## rhombohedral AlFeLa2O6 [R-3, #148], uniaxial strain ε = -1.5% along [0001]
DFT-PBEsol results
V/N: 11 Å³/atom

## Heusler MnNi2Sn, (111) plane strained biaxially by -0.8%
DFT-PBEsol results
V/N: 13 Å³/atom
measured: unstrained MnNi2Sn (Fm-3m): volume 13.91 Å³/atom (diffraction)

## NaNi2SbO4 [P4/nmm]
PBE+U results
V/N: 15 Å³/atom

## cubic Cs3Rb [Fm-3m, #225], (111) plane strained biaxially by -2%
CHGNet 0.3.0 (machine-learned potential) results
V/N: 102 Å³/atom

## Fe3Sn [Fm-3m], spins ferromagnetic
DFT (r2SCAN) results
V/N: 14 Å³/atom
measured: Fe3Sn (P63/mmc): volume 13.98 Å³/atom (diffraction)

## tetragonal GeO2, uniaxial strain ε = +2% along [001]
PET-OMat-S+D3(BJ) (machine-learned potential) results
V/N: 10 Å³/atom
measured: unstrained GeO2 (P42/mnm): volume 9.22 Å³/atom (diffraction)

## hexagonal AgBa6In [P-6m2, #187], pressure: 1.5 GPa
DFT-PBEsol results
remark: doubtful
V/N: 38 Å³/atom

## tetragonal Ba2NbO6Sc [P4/mmm, #123], uniaxial strain ε = +2% along [110]
DFT-PBEsol results
V/N: 14 Å³/atom

## Pb2SnSeTe2 [Cm], -1.5% biaxial strain in the (100) plane
MACE-MPA-0 (machine-learned potential) results
V/N: 32 Å³/atom

## orthorhombic GaLaO3 [Imma, #74]
DFT-PBEsol results
V/N: 12 Å³/atom
measured: GaLaO3 (Pnma): volume 11.78 Å³/atom (diffraction)

## rhombohedral AsGaIn4P4 [R3m, #160]
GFN1-xTB (tight binding) results
V/N: 26 Å³/atom

## tetragonal CSiSn2 [P-4m2, #115]
PET-MAD-S 1.6 (machine-learned potential) results
V/N: 21 Å³/atom

## Cd3SSeTe [P3m1], -3% biaxial strain in the (11-20) plane
PET-OMAD-S (machine-learned potential) results
V/N: 28 Å³/atom

## sphalerite (SZn), uniaxial strain ε = -2% along [111]
DFT-PBEsol results
V/N: 19 Å³/atom
measured: unstrained SZn (F-43m): volume 19.09 Å³/atom (diffraction)

## tetragonal GeSb2Se2Te2 [I-4m2, #119], pressure: 4 GPa
MACE-MPA-0 (machine-learned potential) results
V/N: 27 Å³/atom

## cubic Ta [Im-3m, #229]
DFT-PBEsol results
V/N: 18 Å³/atom
measured: volume 18.06 Å³/atom (diffraction)